First-principles data

r2SCAN meta-GGA gives the (010) surface of WMoSiGe3 [Cm] (8.2 Å film) a density of states N(E) averaged over approximately E_F ± 0.2 eV of 0.577 states/eV per atom. TASK predicts that the TiTaSn(001) surface [I4/mmm] (thickness t = 21.9 Å) has a density of states N(E) averaged over approximately E_F ± 0.2 eV of 0.467 states/eV per atom. DFT (PBEsol) gives the LaYGe3(001) surface [Cmcm] (thickness t = 8.0 Å) (remark: doubtful) a density of states N(E) averaged over approximately E_F ± 0.2 eV of 0.617 states/eV per atom. DFT (PBEsol) predicts that the TiAl2(010) surface [Pmmn] (thickness t = 5.6 Å) has a density of states N(E) averaged over approximately E_F ± 0.2 eV of 0.968 states/eV per atom. r2SCAN meta-GGA predicts that the YbAuIn2(001) surface [Cmcm] (thickness t = 11.3 Å) (remark: doubtful) has a density of states N(E) averaged over approximately E_F ± 0.2 eV of 0.550 states/eV per atom. r2SCAN meta-GGA gives a slab model of the (100) surface of Ba2PtPd (thickness: approx. 11 Å, indexing: ordered cell, substitution: Ni for outermost Pd) a density of states N(E) averaged over approximately E_F ± 0.2 eV of 0.458 states/eV per atom. HSE06 hybrid DFT gives the Ta2NbW5(100) surface [I4/mmm] (thickness t = 6.8 Å) a density of states N(E) averaged over approximately E_F ± 0.2 eV of 0.702 states/eV per atom. r2SCAN meta-GGA predicts that a slab model of the (110) surface of PdNi4 (film thickness ~9 Å, {100}-oriented with respect to the parent cubic axes) has a density of states N(E) averaged over approximately E_F ± 0.2 eV of 1.235 states/eV per atom, a spin polarisation in the vicinity of the Fermi level of -75.68 % and a largest atomic spin magnetic moment of 0.879 μB. HSEsol gives the NiCuAl(010) surface [Cmcm] (thickness t = 17.6 Å) a density of states N(E) averaged over approximately E_F ± 0.2 eV of 0.309 states/eV per atom. r²SCAN+SOC predicts that the SrHfPt(100) surface [P4/nmm] (thickness t = 11.7 Å) has a density of states N(E) averaged over approximately E_F ± 0.2 eV of 1.139 states/eV per atom. DFT (PBEsol) gives BaMn2Ge2 [I4/mmm] a density of states N(E) averaged over approximately E_F ± 0.2 eV of 0.607 states/eV per atom, a spin polarisation in the vicinity of the Fermi level of -47.72 % and a largest atomic spin magnetic moment of 2.265 μB. As measured, BaMn2Ge2 (I4/mmm) has an ordered moment of 3.6 μB (for Mn, 2 K, neutron diffraction). DFT (PBEsol) gives the (111) surface of Ni6BSn2 [Fm-3m] (8.7 Å film) a density of states N(E) averaged over approximately E_F ± 0.2 eV of 0.632 states/eV per atom.